First-principles data

Sn4As3 (R-3m), (10-11) surface, 10.6 Å film by DFT (PBEsol) -> electronic density of states near the Fermi level (within about 0.2 eV) 0.396 states/eV per atom
L10 FePt by DFT (PBE) -> electronic density of states near the Fermi level (within about 0.2 eV) 0.628 states/eV per atom, average Fermi velocity 5.261 10⁵ m/s, spin polarization near the Fermi level -36.49 %, highest spin magnetic moment among all atomic sites 2.855 Bohr magnetons [observed: ordered moment = 2.8 μB (for Fe, by neutron diffraction, on a bulk sample)]
Ru2TiW (P4/mmm) by DFT (PBEsol) -> electronic density of states near the Fermi level (within about 0.2 eV) 0.717 states/eV per atom, average Fermi velocity 4.504 10⁵ m/s
IrSi2Ti, (010) slab, about 9 Å thick (on the ordered crystal's own axes), with Al for the outermost Si by DFT (PBE) -> electronic density of states near the Fermi level (within about 0.2 eV) 0.786 states/eV per atom